Calculated properties

delafossite AgAlO2 (R-3m)
functional: hybrid DFT (HSE06)
onset of the high-absorption region (α ≥ 10/μm): 4.260 eV
reflectance (589 nm): 14.68 %
real part of the complex refractive index at 589 nm: 2.242
extinction coefficient at 589 nm: 0.000
real part of the complex refractive index at 193 nm: 1.737
extinction coefficient at 193 nm: 1.732

Bi₂AuPd₃Sb₆ (R3̄)
functional: hybrid DFT (HSE06)
near-Fermi-level density of states (DOS, window half-width ≈ 0.4 eV): 0.347 states/eV per atom

Al₄RhGe (I4₁/amd)
functional: DFT (r2SCAN)
formation energy from the elements: -0.47 eV atom⁻¹

AgPt₃ (P6̄m2), substitutional gold impurity at the silver site, 1 in 9
functional: rev-vdW-DF2
near-Fermi-level density of states (DOS, window half-width ≈ 0.4 eV): 1.150 states/eV per atom

Bi₃Sr₇O₂ (I4/mmm), neutral bismuth antisite on the strontium site (site 3 of 3), 24-atom cell
functional: DFT (PBEsol)
near-Fermi-level density of states (DOS, window half-width ≈ 0.4 eV): 0.232 states/eV per atom

V2MnRu3 (P4/mmm), (101) surface, 8.5 Å film
functional: DFT (r2SCAN)
remark: not the ground state
E_vac − E_F: 3.95 eV

Al₂La₈Sb₂SeS₃ (C2/m)
functional: MACE-MPA-0 (machine-learned potential)
Debye temperature from elastic constants: 227.1 K

Pt3NiO8 (R-3m), sheet, 1 layer
functional: r2SCAN+rVV10
energy of cleavage: 0.41 J/m^2

BaAg2TiF8 (P2/m)
functional: DFT (r2SCAN)
remark: doubtful: two programs disagree under PBEsol
unit-cell parameter c: 5.509 Å

NiAu2CuSn2 (Immm), (100) surface, 7.9 Å film
functional: DFT (PBEsol)
E_vac − E_F: 4.67 eV

MoRh₂O₆(001) slab (P4₂/mnm), 4.5 Å film
functional: DFT (PBEsol)
near-Fermi-level density of states (DOS, window half-width ≈ 0.2 eV): 0.919 states/eV per atom

SrFe2NAs (Cmcm), P substituting for As, 1 in 6
functional: PBEsol+DMFT
largest long-lived d-shell local moment in the paramagnetic state: 1.853 μB
largest instantaneous d-shell moment m_inst: 2.438 μB

ZnTa₂Ti₂(010) slab (Fmmm), 8.7 Å film
functional: HISS
remark: doubtful: it includes the strain energy of another functional's geometry
surface energy γ: 2.23 J/m^2

Al₂CuCo(110) slab (Fm3̄m), 6.1 Å film
functional: DFT (r2SCAN)
E_vac − E_F: 4.75 eV

tetradymite-type Sb₂SeTe₂, substitutional tungsten impurity at the antimony site, 1 in 14
functional: r2SCAN+rVV10
cell parameter a: 4.199 Å
unit-cell parameter c: 30.23 Å
avg. dopant–NN distance (6 neighbors): 2.715 Å
atomic volume change ΔΩ/Ω_0: -1.313 %

Al₅Cu₃IrRu (Cm)
functional: optPBE-vdW
remark: doubtful: it includes the strain energy of another functional's geometry
formation energy from the elements: -0.42 eV atom⁻¹

Co₄CaP₂ (P4₂/mnm), substitutional yttrium impurity at the calcium site, 1 in 4
functional: DFT (PBEsol)
substitution energy E_sub: -1.13 eV

GeP, Si substituting for P in a sheet, 1 in 18
functional: hybrid DFT (HSE06)
remark: doubtful
IP: 5.81 eV

SrSi₂ (P3̄m1)
functional: PET-MAD-S 1.6 (machine-learned potential)
elastic modulus C44: 45.12 GPa
Poisson's ratio (Voigt–Reuss–Hill average): 0.257
longitudinal sound velocity v_l (polycrystalline): 5.235 km s⁻¹
aggregate shear-wave velocity V_S: 2.995 km s⁻¹
Debye temperature from elastic constants: 346.1 K
observed: SrSi2 (P4332): Debye temperature = 380 K (polycrystal, from elastic constants, quoted from Hashimoto et al.)

Sn₂V(101) slab (I4/mcm), 10.3 Å film
functional: HSEsol
near-Fermi-level density of states (DOS, window half-width ≈ 0.2 eV): 0.431 states/eV per atom

Pd₂LaGeSb(110) slab (P4/nmm), 8.9 Å film
functional: DFT (r2SCAN)
calculated E_g: 0.00 eV

Sn₄Co(001) slab (I4₁/acd), 11.5 Å film
functional: MACE-MPA-0 (machine-learned potential)
surface energy γ: 0.47 J/m^2

UOS (P4/nmm)
functional: r2SCAN+SOC
largest atomic spin magnetic moment: 1.893 μB
maximum absolute local orbital moment: 1.190 μB
observed: ordered moment = 1.9 μB (for U, 4.2 K, neutron diffraction at liquid-helium temperature)

B2 AlIr (Pm3̄m), substitutional lead impurity at the iridium site, 1 in 16
functional: DFT (PBEsol)
near-Fermi-level density of states (DOS, window half-width ≈ 0.4 eV): 0.352 states/eV per atom

V₃HfO₈ (Pmmm), substitutional bismuth impurity at the vanadium site (site 1 of 3), 1 in 9
functional: hybrid DFT (HSE06)
near-Fermi-level density of states (DOS, window half-width ≈ 0.4 eV): 0.057 states/eV per atom
spin polarisation of the electronic states near the Fermi level: 63.63 %
total magnetic moment per cell: 7.003 μB
largest atomic spin magnetic moment: 0.953 μB

D019 SnTi₃, substitutional magnesium impurity at the tin site, 1 in 6
functional: DFT (PBEsol)
substitution energy E_sub: 1.97 eV

BeNa₂GeSe₄ (I4̄), substitutional bismuth impurity at the germanium site, 1 in 4
functional: DFT (PBEsol)
total magnetic moment per cell: 0.926 μB
largest atomic spin magnetic moment: 0.098 μB

WO₃ (P4̄2₁m), substitutional palladium impurity at the tungsten site, 1 in 8
functional: DSH
calculated largest spacing between adjacent energy levels near the Fermi level: 1.419 eV
calculated E_gap (HOMO-LUMO): 1.374 eV
total magnetic moment per cell: 2 μB
largest atomic spin magnetic moment: 0.886 μB
observed: undoped WO3 (monoclinic): band gap = 2.6 eV (approximate value)

wolframite NbInO₄, substitutional chromium impurity at the indium site, 1 in 4
functional: hybrid DFT (HSE06)
substitution energy E_sub: -1.26 eV

InBr (Cmcm), neutral In vacancy, 24-atom cell, Br-rich
functional: DFT (r2SCAN)
remark: doubtful: it includes the strain energy of another functional's geometry
defect formation energy: -1.08 eV

Co₂CuAs₂O₈(001) slab (P1̄), 18.7 Å film
functional: HISS
remark: doubtful: it includes the strain energy of another functional's geometry
surface energy γ: 0.42 J/m^2

Al₂Co₃Mo₃ (R32)
functional: MACE-MPA-0 (machine-learned potential)
elastic modulus C44: 57.09 GPa
Poisson's ratio (Voigt–Reuss–Hill average): 0.384
longitudinal sound velocity v_l (polycrystalline): 5.880 km s⁻¹
aggregate shear-wave velocity V_S: 2.554 km s⁻¹
Debye temperature from elastic constants: 363.0 K